Computed values

LaPt4Ga6 (space group P-6m2) / r²SCAN+rVV10 / D$_{calc}$ 11.82 g/cm³ / formation energy ΔE$_{cp}$ relative to the most competing phases 4 meV/atom / cohesive energy 5.10 eV atom⁻¹ / DOS at the Fermi level 0.37 per eV per atom
orthorhombic AlIn$_2$N$_3$ (space group Cmc2$_1$) / HSE06 / mean atomic volume 13.5 A^3/atom
monoclinic FO$_3$TeY (space group P2$_1$/m) / r2SCAN / heat of formation -2.66 eV atom⁻¹
Ag2InGaSe4 (space group I-4) / DD-r²SCANH with spin-orbit coupling / theoretical bandgap 1.26 eV [experiment: AgGa0.5In0.5Se2 (alloy, I-42d): band gap = 1.4 eV (optical transmission edge)]
inverse spinel zinc orthostannate (space group Imma) / HSE06 / theoretical smallest direct gap 2.86 eV / theoretical SOC-corrected band gap 2.86 eV / D$_{calc}$ 6.39 g/cm³ / formation energy ΔE$_{cp}$ relative to the most competing phases 19 meV/atom [experiment: Zn2SnO4 (spinel, Fd-3m): density = 6.393 g/cm³ (X-ray density)]
tetragonal AgCdCuSiTe$_4$ (space group I$\bar{4}$) / HSE06 / theoretical bandgap 1.12 eV
orthorhombic Ni$_6$WZn(021) slab (space group Cmmm) / r2SCAN / work function φ 4.81 eV
hexagonal HoInO$_3$ (space group P6$_3$cm) / r2SCAN / rigidity modulus 66 GPa / modulus of elasticity in tension 174 GPa
hexagonal NSi$_3$Ta$_5$(11$\bar{2}$2) slab (space group P6$_3$/mcm) / PBEsol / work function φ 4.33 eV
CaCdGa (space group Pnma) / r²SCAN+rVV10 / weighted surface energy of the Wulff shape 0.965 J/m2 / dominant facet family's share of the equilibrium crystal shape (ECS) area 39 % / equilibrium crystal shape (ECS) flatness 1.1 / elongation of the equilibrium crystal habit 1.14 / ECS sphericity 0.94 / 5 nm particle formation energy -0.291 eV atom⁻¹
orthorhombic CaF$_6$LuNa (space group Imm2) / HSEsol / total magnetic moment per atom 0.00 Bohr magnetons per atom
NASICON-type CsHf$_2$O$_{12}$P$_3$ / evGW0 / theoretical bandgap 8.98 eV